DFT results

CoMnCTe [Pmn21] was studied in r2SCAN, where its density of states N(E) averaged over approximately EF ± 0.2 eV equals 0.431 states/eV per atom, its spin polarization near the Fermi level equals -12.44 % and its maximum spin magnetic moment on a single atom equals 2.557 Bohr magnetons.

Within PBE, Al3As2Sb [P3m1] is found to have a volume of 25.7 Å^3/atom.

Within EAM (force field), the (110) surface of B2 AlPt [Pm-3m] (8.7 Å film) is found to have a specific surface energy of 1.16 J m⁻².

Within r2SCAN, the (11-20) surface of BeZn2S3 [P3m1] (3.7-Å-thick slab) is found to have a specific surface energy of 0.39 J m⁻².

TiTaCoAl3 [Amm2] was studied in PBEsol, where its calculated band gap equals 0.00 eV.

P substituting for Ge (site 1 of 3) in Si6Ge5C [Cm] (6.67% P) was studied in LDA, where its calculated highest occupied to lowest unoccupied eigenvalue gap equals 0.000 eV.

Within LDA, Li2TaNbO6 [C2] (remark: doubtful: the cell and its end members may not have kept one structure) is found to have an enthalpy of mixing ΔH_mix from the C2/m end members LiNbO3 and LiTaO3 of 0.552 meV/atom.

Within PBE+D3(BJ), a free-standing 2D crystal of BeSiCTe [R3m] (3 monolayers) (remark: doubtful) is found to have a workfunction of 4.85 eV.

Within PBEsol, gamma′-Ni3Al is found to have a density of states N(E) averaged over approximately EF ± 0.2 eV of 0.884 states/eV per atom, a mean Fermi velocity ⟨vF⟩ of 2.392 10⁵ m/s, a spin polarization near the Fermi level of -40.42 % and a maximum spin magnetic moment on a single atom of 0.266 Bohr magnetons. As measured, it has an ordered moment of 0.075 μB (cubic Cu3Au type (L1_2), for Ni, magnetisation).

FePtNi2 [Pmmm] was studied in EAM (force field), where its K0 equals 188 GPa.

The (11-20) surface of A-type Y2O3 [P-3m1] (5.5-Å-thick slab) was studied in PBE, where its calculated minimum direct band gap equals 2.243 eV. Experiment gives bulk Y2O3 (cubic, Ia-3) a band gap of 5.6 eV.

The (10-10) surface of h-MgO (18.1-Å-thick slab) was studied in PET-OMAD-S (machine-learned potential), where its specific surface energy equals 1.16 J m⁻². When MgO (Fm-3m) is measured, the mean surface energy is 0.957 J/m² (surface free energy, from surface enthalpy and entropy, powder heat capacity calorimetry).